Computed values

crystal	symmetry	case	expt.	theory	volume [Å³ per atom]
AuCu3-type YPt$_{3}$	-	-	volume 16.84 Å³/atom (diffraction)	DFT-r2SCAN	17
tetragonal Mg$_{2}$Hf$_{3}$Pd$_{2}$	I4/mmm, #139	-	-	DFT-r2SCAN	19
orthorhombic Rb$_{3}$KNb$_{4}$N$_{8}$	P2$_{1}$2$_{1}$2$_{1}$, #19	-	-	DFT-r2SCAN	19
tetragonal Ta$_{9}$O$_{21}$(AsO$_{4}$)	I$\bar{4}$, #82	-	-	DFT-r2SCAN	13
Ta2SiB2	Cmcm	no spin	-	r2SCAN+rVV10	12
tetragonal CsAu$_{2}$Ge$_{2}$	I4/mmm, #139	-	-	DFT-PBE	30
monoclinic KHf$_{2}$Se$_{4}$	P2/m, #10	-	-	DFT-PBE	29
CsRh2P2	I4/mmm	-	-	DFT-PBE	23
LaAgTe2	P-421m	-	-	r2SCAN+rVV10	33
orthorhombic PbThF$_{8}$	P2$_{1}$2$_{1}$2, #18	-	-	r2SCAN+rVV10	13
CsCl-type ruthenium aluminide	-	-	volume 13.39 Å³/atom (diffraction)	DFT-r2SCAN	13
triclinic Pb(AsF$_{6}$)F$_{3}$	P$\bar{1}$, #2	-	-	optB86b-vdW	14
hexagonal Pr$_{2}$Ni$_{2}$I	P6$_{3}$/mmc, #194	-	-	DFT-r2SCAN	25
tetragonal ThIrSi$_{3}$	I4mm, #107	-	-	r2SCAN+rVV10	18
orthorhombic K$_{5}$GdO$_{4}$	Pmmn, #59	-	-	DFT-r2SCAN	22
rhombohedral Ba$_{2}$Sr$_{2}$Pd$_{11}$Cd$_{2}$	R$\bar{3}$m, #166	-	-	DFT-r2SCAN	21